Formula & Symmetry & System & measured & Functional & Calculated band gap [eV] \\
\hline
rocksalt vanadium mononitride & Fm-3m, cubic & - & band gap 0 eV (NaCl type, a metal, no gap) & DFT (PBEsol) & 0.00 \\
SnMoS$_{4}$ (tin molybdenum sulfide) & - & sheet & - & optB88-vdW & 0.00 \\
GaHO$_{2}$ & - & sheet & - & r2SCAN+D3(BJ) & 3.38 \\
InGaAl2S5O & P1 & -1.5% biaxial strain in the (001) plane & - & hybrid DFT (HSE06) & 2.60 \\
MgZn2O3 & P3m1 & -0.75% biaxial strain in the (0001) plane & MgZn2O3 (alloy, P63mc): band gap 3.99 eV (film, optical transmission) & DFT (PBEsol) & 1.13 \\
TiSiN$_{2}$O & Cc, monoclinic & - & - & HSE06+D3(BJ) & 3.81 \\
Mg5Zn3Se6Te2 & P1 & P1 order with 54% unlike pairs & - & DFT-LDA & 1.29 \\
CrNbC2 & P-6m2 & - & - & DFT (PBEsol) & 0.00 \\
Ga2Al3As5 & C2 & - & - & DFT-LDA & 1.41 \\
LiNb$_{2}$AgO$_{6}$ (lithium niobium silver oxide) & R32, rhombohedral & -1% axial strain in the [0001] direction & - & DFT (PBEsol) & 1.35 \\
GaSe & - & sheet, on the lattice of GaTe & - & DFT (PBE) & 0.41 \\
strontium hafnate & P4/mbm, tetragonal & - & SrHfO3 (cubic perovskite, Pm-3m): band gap 6.1 eV & HSE06@PBE & 5.52 \\